Computed values

crystal	space group	case	experimental value	method	remark	result
monoclinic HfSSe	P2₁/m	two-dimensional (2D) nanosheet, 1 layer	-	r²SCAN+D3(BJ)	-	average nearest-neighbor distance 2.574 angstrom; thickness excluding van der Waals radii 3.171 angstrom; cell length a 3.691 angstrom; b-axis lattice constant 6.380 angstrom
β-GaN	-	(110) surface, 9.7 Å film	-	Tersoff (force field)	-	surface energy γ 2.0 J/m2
GaP	-	(110) surface, 5.8 Å film	electron affinity 3.74 eV ((110) face, photoemission ionisation energy less the band gap)	HSE06@PBE	-	electron affinity 4.8 eV
BiSbS₃	-	Pb_Bi in a sheet, 1 in 4	-	GGA-PBEsol	doubtful: the moment doesn't fit the electron count, so bands are partly filled on this k-mesh	theoretical widest band gap in the vicinity of the Fermi level 0.707 eV; theoretical occupied-unoccupied gap 0.000 eV
trigonal GaAlB₂N₄	P3m1	(112̄0) surface, 7.2 Å film	-	PBE0@PBE	-	theoretical E_gap 4.2 eV
w-BN	P6₃mc	(112̄0) surface, 8.9 Å film	bulk BN (phase not stated): band gap 6.4 eV (300 K, indirect)	GGA-PBEsol	-	theoretical E_gap 3.8 eV
Si2GeSn	R3m	neutral Ge vacancy, 28-atom cell, from the pure elements	-	GGA-PBE	-	energy of formation 1.0 eV
beta-Ga2Se3	Cc	neutral Se vacancy (site 3 of 3), 30-atom cell, Se-rich	-	GGA-PBE	-	energy of formation 2.5 eV
hexagonal TaNb₂N₃	P6̄2m	neutral Nb_Ta, 36-atom cell, from the pure elements	-	PET-OMat-S (machine-learned potential)	-	energy of formation 0.1 eV
monoclinic Al₂In₂GaAs₅	Pm	-	-	GGA-PBE	-	effective mass of electrons 0.04 m_0
omega-phase Ti	-	neutral Hᵢ, 36-atom cell, from the pure elements	-	GGA-PBEsol	-	energy of formation -0.6 eV
orthorhombic ordered Sc₀.₅In₀.₅N	Pmmn	neutral V_In, 32-atom cell	-	LDA	doubtful: the moment doesn't fit the electron count, so bands are partly filled on this k-mesh	net μ_spin per cell 1.811 μ_B; maximum site-projected spin moment 0.222 μ_B